We ran r²SCAN on a Sc5Si3(10-11) slab in P63/mcm (terminated by half a plane of Sc, with Si, Sc, ScSi, Sc, Si and 2 Sc beneath) and found that its change in distance of the outermost Sc atoms from the slab midplane on relaxation is -0.26 Å.
Experimentally, AgBiS2 (P-3m1) has a volume of 22.79 Å³/atom (diffraction). We ran r²SCAN on AgBiS2 in R-3m and found that its volume per atom is 22.2 A^3/atom.
We ran r²SCAN on B2 UAs and found that its saturation magnetisation μ_0M_s is 0.78 T and its spin polarisation P(E_F) is 70 %.
We ran HSE06 on a Ti-on-Te antisite defect in CaTiTeO6 in P312 and found that its charge-state transition level (2-/0) referenced to the VBM is 1.75 eV and its charge-state transition level (2-/0) under the CBM is 2.55 eV.